DFT results

[r²SCAN+U] Cu3Fe5O12 (space group Im-3, no. 204): E_f = -1.16 eV/atom
[r²SCAN+rVV10] GdBiI6 (space group R3): calculated offset of the lowest direct gap above the band gap Eg in a free-standing single layer = 0.04 eV, single-layer E_vac − E_VBM (E_vac − EF for a metal) = 6.81 eV, vacuum level difference across the freestanding monolayer = 0.00 eV, calculated bandgap difference ΔEg (isolated layer minus bulk crystal) = 0.12 eV, net magnetic moment per unit area of a freestanding monolayer = 14.0 μB per nm²
[GGA-PBE] AlCrO3 (space group R3c, no. 161): bulk elastic modulus = 220 GPa
[r²SCAN] chromium dioxide (space group I-42d, no. 122): volume = 16.8 Å^3/atom; vs lab value: CrO2 (P42/mnm): volume = 9.50 Å³/atom (diffraction)